{"formula": "K₂Cd₃SnP₄", "sg": "Cm", "case": "(010) slab, film 6.4 angstroms in thickness", "xc": "DFT (r2SCAN)", "average nearest-neighbor distance ⟨dNN⟩ [Å]": 2.672, "vertical distance between the film's topmost and bottommost nuclei [Å]": 5.035, "separation of the closest pair of atoms [Å]": 2.469}
{"formula": "CsNaPo", "sg": "P4/nmm", "xc": "rSCAN", "atomic volume [Å3/atom]": 43.6}
{"formula": "CoCu₂Al₂", "sg": "I4mm", "xc": "hybrid DFT (HSE06)", "remark": "doubtful: it includes the strain energy of another functional's geometry", "formation energy [eV atom⁻¹]": -0.21}
{"formula": "Co5Ga4Al", "sg": "P4/mmm", "case": "(110) surface, 4.0 Å film", "xc": "PET-OMat-S (machine-learned potential)", "surface energy [J m⁻²]": 1.55}
{"formula": "CaPdGe", "sg": "P2₁/c", "case": "(010) slab, film 8.6 angstroms in thickness", "xc": "DFT (r2SCAN)", "vacuum work function [eV]": 3.48}
{"formula": "Mn₂PtAg", "sg": "F222", "xc": "HISS", "density of states within about 0.4 eV of the Fermi energy [states/eV per atom]": 0.256, "spin polarisation in the vicinity of the Fermi level [%]": -5.71, "largest local spin magnetic moment μ_spin [μB]": 4.553}
{"formula": "TiMo₃", "sg": "Immm", "case": "(010) slab, film 8.8 angstroms in thickness", "xc": "DFT-LDA", "density of states within about 0.2 eV of the Fermi energy [states/eV per atom]": 1.017}
{"formula": "GaMoO₄F", "sg": "P4/nmm", "case": "(100) slab, film 13.6 angstroms in thickness", "xc": "SCAN+rVV10", "electron affinity χ [eV]": 4.98}
{"formula": "Fr₂KFeF₆", "sg": "Fm3̄m", "xc": "DFT (r2SCAN)", "largest local spin magnetic moment μ_spin [μB]": 4.261}
{"formula": "Ga2Ge2O7", "sg": "P21/c", "case": "Cr substituting for Ge, 1 in 8", "xc": "hybrid DFT (HSE06)", "a [Å]": 4.997, "cell parameter along the b axis [Å]": 9.723, "c lattice constant [Å]": 5.609, "average distance from the dopant site to its 4 nearest neighbors [Å]": 1.755, "lattice volume change on a per-atom basis [%]": 0.193}
{"formula": "NiAgAl3", "sg": "R3m", "case": "(11-20) surface, 8.5 Å film", "xc": "rev-vdW-DF2", "density of states within about 0.2 eV of the Fermi energy [states/eV per atom]": 0.501}
{"formula": "Sr₂Ta₂O₇ (strontium pyrotantalate)", "sg": "C2/m", "case": "(110) slab, film 5.6 angstroms in thickness", "xc": "vdW-DF3-opt1", "remark": "doubtful: it includes the strain energy of another functional's geometry", "surface energy [J m⁻²]": 0.79}
{"formula": "Rb₃Tl₂AgO₂S", "sg": "P4̄m2", "xc": "hybrid DFT (HSE06)", "remark": "doubtful: it includes the strain energy of another functional's geometry", "alloy formation enthalpy from the P4/mmm parent compounds Rb₅AgO₂S and Tl₅AgO₂S [meV atom⁻¹]": -8.475}
{"formula": "Ca₄Pd₂N", "sg": "I4/mmm", "xc": "vdW-DF2", "remark": "doubtful: it includes the strain energy of another functional's geometry", "formation energy [eV atom⁻¹]": -0.87}
{"formula": "CuCNS", "sg": "P63mc", "case": "Ge substituting for N, 1 in 8", "measured": "undoped CuCNS (P63mc): band gap = 3.6 eV", "xc": "DFT (r2SCAN)", "calculated widest DOS gap near the Fermi level EF [eV]": 1.684, "calculated HOMO-LUMO gap [eV]": 0.000}
{"formula": "Sc₂Co₂Si", "sg": "C2/c", "case": "(100) slab, film 12.7 angstroms in thickness", "xc": "r2SCAN+rVV10", "vacuum work function [eV]": 3.78}
{"formula": "Sr₂RuCo₃Ge₄", "sg": "C222", "case": "Pb_Ge center (next to 4 Co), on 1 of 12 sublattice sites", "xc": "DFT (r2SCAN)", "a [Å]": 5.804, "cell parameter along the b axis [Å]": 5.808, "c lattice constant [Å]": 10.88, "average distance from the dopant site to its 4 nearest neighbors [Å]": 2.558, "lattice volume change on a per-atom basis [%]": 2.364}
{"formula": "HfMn₄As₂", "sg": "P4₂/mnm", "case": "(100) slab, film 10.4 angstroms in thickness", "xc": "rev-vdW-DF2", "remark": "doubtful", "total magnetic moment per atom [μB per atom]": 0.39}
{"formula": "CoAg2Cu", "sg": "R3m", "case": "(11-20) surface, 4.1 Å film", "xc": "PET-OMat-S (machine-learned potential)", "surface energy [J m⁻²]": 1.15}
{"formula": "LiAlH₄ (lithium aluminum hydride)", "sg": "I4₁/a", "case": "(001) slab, film 7.8 angstroms in thickness", "xc": "DFT (PBEsol)", "surface energy [J m⁻²]": 0.24}
{"formula": "U₃O₈ (triuranium octoxide)", "sg": "P6̄2m", "xc": "HISS", "calculated HOMO-LUMO gap [eV]": 0.000, "largest local spin magnetic moment μ_spin [μB]": 0.591}
{"formula": "U₂Pt₂In", "sg": "P4₂/mnm", "case": "(100) slab, film 11.1 angstroms in thickness", "xc": "DFT (r2SCAN)", "remark": "doubtful: it includes the strain energy of another functional's geometry", "surface energy [J m⁻²]": 1.54}
{"formula": "Ag₅F₃Br₂", "sg": "C2/m", "case": "(100) slab, film 20.6 angstroms in thickness", "xc": "hybrid DFT (HSE06)", "VBM depth below vacuum [eV]": 6.30}
{"formula": "NaCoNi₂O₆", "sg": "C2/m", "case": "Vac_O⁰ center (site 1 of 2), calculated in a cell of 30 atoms", "xc": "r2SCAN50", "calculated widest DOS gap near the Fermi level EF [eV]": 3.316, "calculated HOMO-LUMO gap [eV]": 3.316}